Q: What does r²SCAN+U give for smithsonite (zinc carbonate) (R3̄c)?
A: The calculated minimum direct band gap is 5.34 eV.

Task: estimate the r2SCAN result for Sr3Zn2Ga4 (P-62m).
Answer: E_f -0.46 eV/atom

Task: estimate the r²SCAN+rVV10 result for Rb2SnBr4 (Cmce).
Answer: cell volume per atom 39.2 Å3/atom

Task: estimate the r²SCAN+U result for Rb4Fe5O10 (I-4).
Answer: E_f -1.63 eV/atom

Task: estimate the PBE result for tetragonal ordered Cs₀.₂Li₀.₈Cl (P4/nmm).
Answer: net magnetization 0.00 μB per atom

Task: estimate the r²SCAN+U result for tetragonal cesium iron oxide (Cs₃FeO₅) (I4/mcm).
Answer: density ρ 4.46 g/cm3 and decomposition energy (negative if stable) 103 meV atom⁻¹

Task: estimate the r2SCAN result for β-barium hexafluorozirconate.
Answer: E_f -4.16 eV/atom

Task: estimate the r2SCAN result for Ge2RuI6 (C2/m).
Answer: high-frequency dielectric constant ε∞ (r2SCAN) 6.96

Task: estimate the r²SCAN+rVV10 result for orthorhombic palladium tetrafluoride (Cmce).
Answer: density ρ 5.21 g/cm3, atomization energy per atom 2.91 eV/atom and DOS at EF 0.381 per eV per atom

Task: estimate the HSE06 result for orthorhombic strontium aluminum antimonide (Sr₃AlSb₃) (Pnma).
Answer: calculated minimum direct band gap 0.77 eV and calculated Eg (with SOC) 0.59 eV
In experiments on Sr3AlSb3 (Cmce), the band gap is 0.7 eV.

Q: What does PBEsol, harmonic give for thorium brannerite (ThTi₂O₆) (element: Th)?
A: The PBEsol frequency of the lowest zone-center optical mode (imaginary given as negative) is 107 1/cm, the PBEsol wavenumber of the highest mode at q = 0 with no LO-TO correction is 751 1/cm, the PBEsol frequency of the softest cell-doubling mode (negative values denote imaginary modes) is 35 1/cm, the most negative phonon frequency (PBEsol, 0 if no imaginary modes) is 0 1/cm, the maximum phonon frequency (PBEsol) is 799 1/cm and the ⟨ωph⟩ from PBEsol is 356 1/cm.
Experiment gives it a highest zone-centre phonon of 765 cm⁻¹ (brannerite (monoclinic), ceramic, Raman spectroscopy).

Task: estimate the r²SCAN+U result for cubic calcium manganese oxide (CaMnO₂) (Fd3̄m).
Answer: largest local moment 4.32 μB, μ_0M_s 0.00 T and energy of the lowest non-ferromagnetic order relative to the ferromagnetic state -12 meV per magnetic atom

Task: estimate the r²SCAN+U result for triclinic lithium iron oxide (Li₂Fe₄O₇) (P1).
Answer: density ρ 4.61 g/cm3 and decomposition energy (negative if stable) 69 meV atom⁻¹

Q: What does HSEsol give for orthorhombic cesium gold telluride (CsAuTe) (Pnma)?
A: The cell volume per atom is 40.3 Å3/atom.
Measurements on CsAuTe (Pmma) find a volume of 39.55 Å³/atom (diffraction).

Task: estimate the HSEsol result for cubic cesium thallium tin bromide (CsTlSnBr₆) (F4̄3m).
Answer: calculated minimum direct band gap 2.33 eV, calculated Eg (with SOC) 2.22 eV, density ρ 5.21 g/cm3 and decomposition energy (negative if stable) 10 meV atom⁻¹

Task: estimate the r2SCAN result for hexagonal niobium chromium germanide (NbCrGe) (P6̄2m) (no spin).
Answer: modulus of rigidity 101 GPa and elastic modulus (E) 262 GPa